The (011) surface of ScTi2N2 (space group Immm) was studied in r²SCAN, where its surface energy γ equals 2.3 J/m².
a (100)-oriented K2AuBi surface (space group Cmcm) was studied in r²SCAN, where its ionization potential equals 1.9 eV.
LiBa24N8F23 (space group Cm) was studied in r2SCANh, where its formation energy equals -2.8 eV/atom.
Within r2SCAN+U, Fe2O2(TeO3) (space group P-1) is found to have a V/N of 13 Å³ per atom.
Within r²SCAN, a neutral nitrogen vacancy in Ti8TaW11N20 (space group P4mm) (N-rich) is found to have a ΔEf of 2.5 eV.
a (010)-oriented ordered Mg0.75Zn1.25HfO4 surface (space group P2) was studied in r²SCAN, where its surface energy γ equals 1.5 J/m².
Within r2SCAN+rVV10, the (210) surface of Rh2As (space group Fm-3m) is found to have an E_vac − EF of 4.9 eV.
Nb12NiSi5 (space group I422) was studied in r²SCAN, where its mean E_vac for a set of vacancies equals 2.93 eV.
a (311)-oriented Al4GeO8 surface (space group F-43m) was studied in r²SCAN, where its surface energy γ equals 0.7 J/m².
Within r²SCAN, HgMo7Si14N28 (space group P-6) is found to have a V/N of 14 Å³ per atom.
Ga3SnTe4 (space group C2/m) was studied in r2SCAN+rVV10, where its G-modulus equals 11 GPa and its Young's modulus E equals 28 GPa.
Within r²SCAN, a (0001)-oriented 1T-nickel ditelluride surface (space group P-3m1) (slab: large) is found to have a F adsorption energy (r2SCAN) of 0.50 eV.
Sc3ZrCo2Ga2 (space group Pn-3m) was studied in r²SCAN, where its mass density equals 5.72 g cm⁻³, its energy above the convex hull of competing phases equals 34 meV per atom, its E_coh equals 4.61 eV/atom and its density of states at the Fermi level equals 0.34 per eV per atom.
Within r2SCAN+rVV10, Ba2CaGa2N4 (space group Pnna) is found to have a mass density of 5.64 g cm⁻³, an energy above the convex hull of competing phases of 61 meV per atom and an E_coh of 4.34 eV/atom.
Within HSE06, Sr3SiO (space group P6_3/m) (no spin) is found to have a V/N of 26 Å³ per atom. Experiment gives Sr3SiO (Pnma) a volume of 25.54 Å³/atom (diffraction).
Ra3SnSi3Se (space group Cm) was studied in r2SCAN+rVV10, where its compression modulus equals 34 GPa.
Within r²SCAN, Zr2N2Po (space group C2/c) (remark: another defect is cheaper) is found to have a minimum swap energy ΔE_swap over pairs of unlike atoms of 10.35 eV.
Ca2ErTaO6 (space group R3) was studied in r²SCAN (remark: 4f moments left out), where its magnetic moment equals 0.0 μB per atom.
a (112)-oriented Ni4PtB2S surface (space group I4/mcm) (no spin) was studied in r²SCAN, where its surface energy γ equals 0.3 J/m².
Within r2SCAN+rVV10, Y2MgTe4 (space group R-3m) is found to have a calculated smallest direct gap of 2.24 eV.
a (102)-oriented ordered AgGa0.5Al0.5Te2 surface (space group I-4) was studied in r2SCAN+rVV10, where its surface energy γ equals 0.5 J/m².
Mn3B (space group Cmcm) was studied in r²SCAN, where its formation energy equals -0.2 eV/atom.
ordered GaAs0.875P0.125 (space group F-43m) was studied in r²SCAN, where its hydrogenic donor binding energy equals 5.0 meV, its donor Bohr radius equals 108.2 angstrom and its ε_static (point-charge screening) equals 13.2.
Within r2SCAN+U, Bi2Mg7NiO11 (space group Aem2) is found to have a magnetic moment of 0.0 μB per atom.
Within r²SCAN, CaNi3Zn8 (space group C2) is found to have a magnetic moment of 0.0 μB per atom.
Hf3Ge2SiO12 (space group C2/c) (metal: Al) was studied in r²SCAN, where its onset voltage of reduction relative to aluminum equals 1.37 V and its first-step Al uptake capacity equals 238 mAh/g.
La15TcO15Se4S8F (space group Pm) was studied in r²SCAN (remark: the magnetic order is undecided), where its maximum local moment m_max equals 3.16 μ_B, its saturation magnetization equals 0.07 T and its energy of the lowest non-ferromagnetic order relative to the ferromagnetic state equals -1 meV per magnetic atom.
Ni3Sn2Sb (space group Immm) was studied in r²SCAN, where its compression modulus equals 125 GPa.
Within r²SCAN, a hydrogen interstitial in Y2CoSi (space group P6_3/mmc) is found to have a binding energy of a single interstitial H atom of 1.08 eV, a lattice volume expansion due to a single hydrogen interstitial of -6.4 Å^3 and a ΔM_tot of the cell on adding one H atom of 0.56 μ_B.
Within r²SCAN, Ir3PtSn4 (space group R3) is found to have a magnetic moment of 0.0 μB per atom.
Mg5Ta4O15 (space group P3c1) was studied in HSE06, where its calculated band gap equals 5.6 eV.
Within PBEsol, Y2MgRh2 (space group P4/mbm) is found to have a V/N of 21 Å³ per atom.